{"formula": "Heusler Rh₂MnSn", "sg": "Fm3̄m, no. 225", "experimental value": "volume = 15.20 Å³/atom (diffraction)", "xc": "r²SCAN+D3", "average volume per atom [Å³/atom]": 15.1}
{"formula": "1T-TiSe₂", "sg": "P3̄m1, no. 164", "experimental value": "volume = 21.60 Å³/atom (diffraction)", "xc": "DFT (PBE)", "average volume per atom [Å³/atom]": 24.4}
{"formula": "potassium ytterbium tungsten oxide (KYbW₂O₈)", "sg": "C2/c, no. 15", "xc": "r²SCAN0", "average volume per atom [Å³/atom]": 12.7}
{"formula": "marcasite-type RuAs2", "sg": "Pnnm", "experimental value": "volume = 16.61 Å³/atom (diffraction)", "xc": "PBE+D3", "average volume per atom [Å³/atom]": 16.6}
{"formula": "Hf5Sn3", "sg": "P63/mcm", "experimental value": "volume = 22.19 Å³/atom (diffraction)", "xc": "LAK", "average volume per atom [Å³/atom]": 22.6}
{"formula": "ytterbium arsenide (YbAs)", "sg": "Fm3̄m, no. 225", "experimental value": "volume = 23.12 Å³/atom (diffraction)", "xc": "r²SCAN+rVV10", "average volume per atom [Å³/atom]": 23.7}
{"formula": "Cs₂ZnGe₃S₈", "sg": "P2₁/c, no. 14", "experimental value": "volume = 27.55 Å³/atom (293 K, diffraction)", "xc": "r²SCAN0", "remark": "it relaxed far from the starting structure", "average volume per atom [Å³/atom]": 28.7}
{"formula": "Zr2SnC MAX phase", "sg": "P63/mmc", "xc": "vdW-DF2", "average volume per atom [Å³/atom]": 19.3}
{"formula": "Be", "sg": "P6₃/mmc, no. 194", "experimental value": "volume = 8.11 Å³/atom (diffraction)", "xc": "optB88-vdW", "average volume per atom [Å³/atom]": 7.8}
{"formula": "xenotime YPO₄", "sg": "I4₁/amd, no. 141", "experimental value": "volume = 11.94 Å³/atom (diffraction)", "xc": "rVV10", "average volume per atom [Å³/atom]": 12.3}
{"formula": "magnesiochromite (MgCr₂O₄)", "experimental value": "volume = 10.33 Å³/atom (diffraction)", "xc": "r²SCANh", "average volume per atom [Å³/atom]": 10.3}
{"formula": "B1 RbI", "experimental value": "volume = 49.21 Å³/atom (diffraction)", "xc": "r²SCAN+D3", "average volume per atom [Å³/atom]": 49.2}
{"formula": "D022 TaPd₃", "experimental value": "volume = 15.01 Å³/atom (diffraction)", "xc": "AM05", "average volume per atom [Å³/atom]": 14.9}
{"formula": "BiO(IO3)", "sg": "Pca21", "experimental value": "volume = 14.96 Å³/atom (296 K, diffraction)", "xc": "HSE06+D3", "average volume per atom [Å³/atom]": 14.5}
{"formula": "Cr3Si", "sg": "Pm-3n", "experimental value": "volume = 11.81 Å³/atom (diffraction)", "xc": "r²SCAN+rVV10", "average volume per atom [Å³/atom]": 11.3}
{"formula": "Li2O", "sg": "Fm-3m", "experimental value": "volume = 8.19 Å³/atom (diffraction)", "xc": "DFT (PBEsol)", "average volume per atom [Å³/atom]": 8.0}
{"formula": "Zn₂PN₃", "sg": "Cmc2₁, no. 36", "xc": "HSEsol", "average volume per atom [Å³/atom]": 10.2}
{"formula": "orthorhombic SmCrO₃", "experimental value": "SmCrO3 (Pm-3m): volume = 11.50 Å³/atom (diffraction)", "xc": "BEEF-vdW", "average volume per atom [Å³/atom]": 11.7}
{"formula": "beta-Ga2Se3", "sg": "Cc", "experimental value": "volume = 24.56 Å³/atom (diffraction)", "xc": "rVV10", "average volume per atom [Å³/atom]": 25.9}
{"formula": "MgTe₂O₅", "sg": "Pbcn, no. 60", "experimental value": "volume = 14.44 Å³/atom (295 K, diffraction)", "xc": "PBE+D3", "average volume per atom [Å³/atom]": 14.6}
{"formula": "iridarsenite (IrAs₂)", "experimental value": "volume = 17.34 Å³/atom (diffraction)", "xc": "DFT (PBE)", "average volume per atom [Å³/atom]": 18.0}
{"formula": "Nb3Ir", "sg": "Pm-3n", "experimental value": "volume = 16.89 Å³/atom (diffraction)", "xc": "revPBE+D3", "average volume per atom [Å³/atom]": 16.4}
{"formula": "PrB6", "sg": "Pm-3m", "experimental value": "volume = 10.00 Å³/atom (diffraction)", "xc": "DFT (r2SCAN)", "average volume per atom [Å³/atom]": 10.1}
{"formula": "thallium copper selenide (TlCuSe₂)", "sg": "I4̄2d, no. 122", "experimental value": "volume = 24.81 Å³/atom (diffraction)", "xc": "DFT (PBEsol)", "average volume per atom [Å³/atom]": 25.1}
{"formula": "chalcopyrite-type ZnSnSb₂", "xc": "BLYP", "average volume per atom [Å³/atom]": 35.0}
{"formula": "nickel vanadium oxide (Ni₃V₂O₈)", "sg": "Cmce, no. 64", "experimental value": "volume = 10.70 Å³/atom (299 K, diffraction)", "xc": "HSE06+D3", "remark": "D3 may have made this false", "average volume per atom [Å³/atom]": 10.4}
{"formula": "CsLu7Se11", "sg": "Cmce", "experimental value": "volume = 28.19 Å³/atom (293 K, diffraction)", "xc": "DFT (PBEsol)", "average volume per atom [Å³/atom]": 27.5}
{"formula": "beryllium aluminum oxide (BeAl₂O₄)", "sg": "Pnma, no. 62", "experimental value": "volume = 8.12 Å³/atom (298 K, diffraction)", "xc": "PET-OMATPES (a learned potential that was trained on r²SCAN), at its own relaxed structure and not DFT's", "average volume per atom [Å³/atom]": 8.1}
{"formula": "strontium indium oxide (SrIn₂O₄)", "sg": "Pnma, no. 62", "experimental value": "volume = 13.10 Å³/atom (diffraction)", "xc": "optB88-vdW", "average volume per atom [Å³/atom]": 13.6}
{"formula": "Li2WO3(TeO3)", "sg": "P21/c", "experimental value": "volume = 12.21 Å³/atom (293 K, diffraction)", "xc": "revPBE+D3", "average volume per atom [Å³/atom]": 12.0}
{"formula": "α-NbO2", "sg": "I41/a", "experimental value": "volume = 11.72 Å³/atom (diffraction)", "xc": "r²SCAN0", "average volume per atom [Å³/atom]": 11.5}
{"formula": "europium bismuth tungsten oxide (EuBiW₂O₉)", "sg": "Pnma, no. 62", "experimental value": "volume = 13.99 Å³/atom (293 K, diffraction)", "xc": "HSE06+D3", "average volume per atom [Å³/atom]": 13.7}